Calculated properties

V-Fe-Bi compound VFeBi [F-43m]
functional: DFT (r2SCAN)
theoretical smallest direct gap: 1.208 eV

thortveitite-type In2Si2O7
functional: HSE06@PBE
theoretical smallest direct gap: 4.439 eV

SnSi7C8 [P3m1], (0001)-plane biaxial strain: -1.6%
functional: GFN1-xTB (tight binding)
theoretical smallest direct gap: 2.441 eV

BaNaAgSnSe4 [C2], under 4 GPa pressure
functional: PBEsol0
theoretical smallest direct gap: 2.637 eV

Cd5ZnSSe5 [Cm], +2.4% strain along [010], no Poisson relaxation
functional: HSE06@PBE
theoretical smallest direct gap: 1.398 eV

zinc-blende CdSe [F-43m]
functional: DFT (r2SCAN)
theoretical smallest direct gap: 1.024 eV
measured: band gap 1.7 eV (zincblende, 300 K)

KNbO3 (potassium niobium oxide) [Amm2], uniaxial [100] strain of +1%
functional: DFT-PBEsol
theoretical smallest direct gap: 2.885 eV

Ga2AlAs3 (gallium aluminum arsenide) [Imm2], (001)-plane biaxial strain: -0.75%
functional: DFT (r2SCAN)
theoretical smallest direct gap: 1.507 eV

hexagonal diamond Si [P63/mmc]
functional: DFT-PBEsol
theoretical smallest direct gap: 0.965 eV
measured: Si (Fd-3m): smallest direct gap 3.35 eV (298 K, unstrained, E0' transition at zone centre)

Hf3ZrO8 [P-4m2]
functional: HSE06@PBE
theoretical smallest direct gap: 6.434 eV

GeSi3 [Cm], -3% (001) biaxial strain, out-of-plane dimension fixed
functional: AM05
theoretical smallest direct gap: 0.375 eV

Li-Bi compound Li3Bi [P63/mmc], uniaxial [11-20] strain of +2.4%
functional: DFT (LDA)
theoretical smallest direct gap: 1.006 eV

YSc6InN8 (yttrium scandium indium nitride) [C2/m], +2.4% strain along [001], no Poisson relaxation
functional: DFT-PBE
theoretical smallest direct gap: 0.411 eV

CdZnSe2 (cadmium zinc selenide) [P-4m2]
functional: DFT-PBE
theoretical smallest direct gap: 0.709 eV
measured: CdZnSe2 (alloy, F-43m): band gap 2.1 eV (experimental value quoted from Adachi's 2009 compilation)

Ga3InSb4 [P3m1]
functional: DFT (r2SCAN)
remark: doubtful: the gap is so narrow that the bands may be crossed or inverted
theoretical smallest direct gap: 0.048 eV
measured: Ga0.75In0.25Sb (alloy, F-43m): band gap 0.5 eV (polycrystal, 300 K, electrical and optical)

SnSSe, 2D form
functional: SCAN
theoretical smallest direct gap: 1.716 eV

CdSnP2 chalcopyrite
functional: DFT (r2SCAN)
theoretical smallest direct gap: 0.839 eV
measured: band gap 1.17 eV (chalcopyrite)

Ge2Sb2S2Te3 [Cm], at 2 GPa
functional: GLLB-SC
theoretical smallest direct gap: 0.485 eV

In2GaAl2Sb5 [Imm2]
functional: HSE06@PBE
theoretical smallest direct gap: 1.004 eV

ZrO2 (zirconium oxide) [Pca21]
functional: LDA (VWN)
theoretical smallest direct gap: 3.923 eV
measured: ZrO2 (monoclinic, P21/c): smallest direct gap 5.3 eV (electron energy loss spectroscopy)

zinc-blende GaN [F-43m], -2.4% biaxial strain in the (001) plane
functional: DFT-PBE
theoretical smallest direct gap: 1.841 eV
measured: unstrained GaN (zincblende, F-43m): band gap 3.24 eV (300 K, direct)

BaAl2ZrO6 (barium aluminum zirconium oxide) [R32], under 4.5 GPa pressure
functional: GLLB-SC
theoretical smallest direct gap: 5.655 eV

InAlN2 (indium aluminum nitride) [P3m1]
functional: GW (G0W0@PBE)
theoretical smallest direct gap: 1.736 eV
measured: Al0.5In0.5N (alloy, wurtzite, P63mc): optical gap 2.56 eV (film, sputtered on sapphire, degenerate n-type 10^20-10^21 cm-3, Burstein-Moss shifted)

CsI [Fm-3m], +3% biaxial strain in the (111) plane, other dimensions held
functional: HSE06@PBE
theoretical smallest direct gap: 4.790 eV
measured: unstrained CsI (Pm-3m): band gap 6.0 eV

HfZrO4 [P-4m2], -1.6% uniaxial strain along [001]
functional: HSE06@PBE
theoretical smallest direct gap: 6.254 eV

chalcopyrite MgSiSb2
functional: DFT-PBE
theoretical smallest direct gap: 0.800 eV

ScBa2TaO6 (scandium barium tantalum oxide) [Amm2]
functional: DFT (r2SCAN)
theoretical smallest direct gap: 2.016 eV
measured: ScBa2TaO6 (Fm-3m): band gap 4.66 eV (powder, diffuse reflectance)

Al3GaP4 (aluminum gallium phosphide) [P-43m]
functional: revPBE+D3(BJ)
theoretical smallest direct gap: 1.653 eV

Mg3Zn2S5 (magnesium zinc sulfide) [Immm]
functional: HSE06@PBE
theoretical smallest direct gap: 2.357 eV

AlB5N6 [P3m1], -1% uniaxial strain along [1-100]
functional: HSE06@PBE
theoretical smallest direct gap: 6.044 eV

Al2SiO5 [Pnnm], (001)-plane biaxial strain: -2.25%
functional: DFT-PBE
theoretical smallest direct gap: 4.888 eV
measured: unstrained Al2SiO5 (andalusite, Pnnm): band gap 9.2 eV (300 K, normal-incidence specular reflectance)

YOCl [P4/nmm]
functional: HSE06@PBE
theoretical smallest direct gap: 6.441 eV